{"compound": "GeScTe4", "space_group": "Cmc2_1, no. 36", "method": "r2SCAN+D4", "E_exf per unit area [meV Å⁻²]": 20.1}
{"compound": "eulytite (Bi4O12Si3)", "observed": "optical gap = 4.35 eV (single crystal, transmission cut-off wavelength)", "method": "DD-r2SCANH with spin-orbit coupling", "theoretical E_g [eV]": 5.82}
{"compound": "rubidium hafnium selenide (Rb4HfSe4)", "space_group": "P4_2/nmc, no. 137", "method": "r2SCAN+rVV10", "B_0 [GPa]": 20}
{"compound": "wolframite-type MnMoO4", "space_group": "P2/c, no. 13", "system": "element: O, face: (1 0 0)", "method": "r2SCAN+U", "formation energy of a surface O vacancy [eV]": 2.79}